- Ga$_3$Cu$_3$Te$_4$Se$_2$ (C2): HSE06 calculated band gap 1.26 eV
- Ba$_{16}$PO$_{15}$ (Im-3m): r2SCAN0 calculated band gap 2.21 eV
- MgCd2Te3 (Cc): HSEsol calculated band gap 2.07 eV
- LuTlTe$_2$ (R-3m), start: r²SCAN: GW (G0W0@r2SCAN) calculated band gap 1.39 eV
- VCrO$_4$-III: HSE06 calculated band gap 3.87 eV [measured: band gap 2.62 eV (orthorhombic VCrO4-type (phase III), powder, 300 K, optical absorption)]
- CdInAlTe4 (I-4): HSE06 calculated band gap 2.12 eV
- La2Ir2Ga (C2/c): r²SCAN calculated band gap 0.00 eV
- Al$_7$InScLa$_7$O$_{24}$ (P1): r2SCANh calculated band gap 5.15 eV
- Sn$_7$SiO$_{16}$ (Immm): HSE06 calculated band gap 2.99 eV
- Bi$_4$O$_9$B$_2$ (P2$_1$/c): HSE06 calculated band gap 3.99 eV [measured: band gap 3.02 eV]
- Sr2(O2)F2 (C2/m): r²SCAN calculated band gap 3.50 eV
- CaSb$_2$Te$_4$ (R-3m): HSE06 with spin-orbit coupling calculated band gap 0.51 eV
- Sn$_{16}$Mg$_{16}$As$_{15}$P$_{16}$N (C2): HSEsol calculated band gap 1.54 eV
- ZnCdHg$_2$S$_4$ (I-42m): HSE06 calculated band gap 1.37 eV
- β-VTeO$_4$: HSE06 calculated band gap 3.62 eV
- Ga$_{17}$SbO$_{42}$As$_6$ (P1): r2SCANh calculated band gap 2.51 eV
- AlScMgO$_4$ (P2$_1$/m): HSE06 calculated band gap 6.14 eV
- Na2TlSb (Fm-3m): HSE06 calculated band gap 0.79 eV
- AlZnAsSe (R3m): G0W0 with spin-orbit coupling calculated band gap 2.72 eV
- Cu2HgSiTe2S2 (C2): HSE06 calculated band gap 1.05 eV
- Pd$_3$Mg (I4/mmm): BEEF-vdW calculated band gap 0.00 eV
- Ag2BeSiS4 (I-4): G0W0 with spin-orbit coupling calculated band gap 3.60 eV
- In$_2$GeTe (I-42d): G0W0 with spin-orbit coupling calculated band gap 0.28 eV
- SnZn$_2$S$_4$ (I-42m): DD-r2SCANH with spin-orbit coupling calculated band gap 3.28 eV